DFT results

1. tetragonal YSc3InN5 (yttrium scandium indium nitride) (No. 107), (110) face, 6.9 Å film: DFT (PBEsol) mean NN distance 2.206 angstrom, height difference between the highest and lowest nuclei in the film 4.803 angstrom, shortest interatomic distance 2.104 angstrom
2. monoclinic Cr2Ti2HfZrN6 (No. 5): MACE-MPA-0 (machine-learned potential) V/N 10 Å^3/atom
3. tetragonal LaYP2O8 (No. 119), Ge substituting for P (GeP) (site 1 of 2), 25% Ge: DFT (PBE) net spin magnetic moment per cell 0.995 μB, max. atomic spin moment ms 0.107 μB
4. intermetallic Ni2Cu3, (001)-cut slab, about 12 Å thick ({110} on the underlying cubic axes), with Ag for the outermost Cu: vdW-DF-C09 calculated E_gap 0.0 eV
5. Al2NP (P3m1), Ge substituting for N, 1 in 9: DFT-LDA calculated electronic gap between occupied and empty levels 0.000 eV
6. TiTaAl4 (Amm2): DFT (PBE) D(E) averaged from about 0.2 eV below to about 0.2 eV above EF 0.427 states/eV per atom
7. tetragonal intermetallic RuCuAl4 (No. 129), Mn substituting for Ru (MnRu), 1 in 4: DFT (PBE) unit cell dimension a 4.112 angstrom, c-axis lattice parameter 11.78 angstrom, ⟨dNN⟩ (dopant site, 8-fold coordination) 2.551 angstrom, change in cell volume per atom 0.193 %
8. C16 Zr2Ni (I4/mcm): r²SCAN+rVV10 D(E) averaged from about 0.4 eV below to about 0.4 eV above EF 1.029 states/eV per atom
9. monoclinic CdZnCl2Br2 (No. 8): PET-OMAD-S+D3(BJ) (machine-learned potential) formation energy per atom -1.1 eV atom⁻¹
10. trigonal VSSe (No. 156), 2D sheet, 1 layer: DFT (PBEsol) (remark: doubtful) WF 4.9 eV
11. AlGaSeS, 2D sheet: DFT (PBEsol) (remark: doubtful) ionisation energy 5.5 eV
12. monoclinic Fe3Co3Pd2PtNi3 (No. 6): DFT (PBEsol) (remark: doubtful: the cell and its end members may not have kept one structure) mixing energy relative to FeCoPtNi and FeCoPdNi in the Pm structure 1.720 meV atom⁻¹
13. Ta2NbN3 (P-6m2), S substituting for N (next to 3 Nb and 3 Ta), 1 in 12: DFT (PBE) unit cell dimension a 2.989 angstrom, c-axis lattice parameter 8.782 angstrom, ⟨dNN⟩ (dopant site, 6-fold coordination) 2.350 angstrom, change in cell volume per atom 3.536 %
14. Pd6GeSi2 (P31m), neutral Pd vacancy (4-fold site), 27-atom cell, from the pure elements: DFT (PBEsol) E_form 1.4 eV
15. tetragonal intermetallic NaBi (No. 123): DFT (PBE) D(E) averaged from about 0.2 eV below to about 0.2 eV above EF 0.403 states/eV per atom
16. trigonal Pb2CdS2Se (No. 164), (10-10) face, 10.7 Å film: PW91 ionisation energy 5.0 eV
17. ilmenite NiTiO3 (No. 148): HSE06 hybrid DFT calculated max. energy gap near EF 4.165 eV, calculated electronic gap between occupied and empty levels 4.165 eV, max. atomic spin moment ms 1.703 μB; vs observed: ordered moment = 2.25 μB (powder, for Ni, neutron diffraction)
18. NiAl, (110) film, about 10 Å thick: DFT (PBEsol) unit cell dimension a 2.863 angstrom, b-axis length 4.049 angstrom, mean NN distance 2.442 angstrom, thickness d from the bottommost to the topmost atom 8.260 angstrom
19. orthorhombic H3OF (No. 62), 2D sheet, 1 layer: PBE+D3(BJ) electron affinity χ 1.7 eV
20. orthorhombic Mn2ZnS3 (manganese zinc sulfide) (No. 71), (001) face, 16.0 Å film: PET-OMat-S (machine-learned potential) (remark: not the ground state) surface energy 0.6 J/m2
21. tetragonal intermetallic NbAl2Ga (No. 119): PW91 calculated E_gap 0.0 eV
22. Na2AuAs (Cmcm): HSE06@PBE calculated E_gap 0.8 eV
23. hexagonal diamond Si (P63/mmc): DFT (PBEsol) calculated E_gap 0.4 eV; vs observed: band gap = 1.2 eV (4-layer polytype, optical transmission)
24. tetragonal Be2SeS (No. 115): PBE+D3(BJ) calculated E_gap 3.7 eV